Benchmark for RbSbBrF3 (P-1)

Density: calculated: HSE06+D3 4.4 g/cm³; DFT-PBE 3.87 g/cm³; r²SCAN+rVV10 4.42 g/cm³; DFT (r2SCAN) 4.23 g/cm³; hybrid DFT (HSE06) 4.002 g/cm³ | lab: 4.23 g/cm³ (triclinic, single crystal, measured density)
Volume: calculated: hybrid DFT (HSE06) 23.8 Å³/atom; r²SCAN+rVV10 21.54 Å³/atom; DFT-PBE 24.62 Å³/atom; SevenNet-l3i5 (machine-learned potential) 24.13 Å³/atom; HSE06+D3 21.66 Å³/atom; DFT (r2SCAN) 22.53 Å³/atom; DFT-PBEsol 22.19 Å³/atom | lab: 22.29 Å³/atom (diffraction)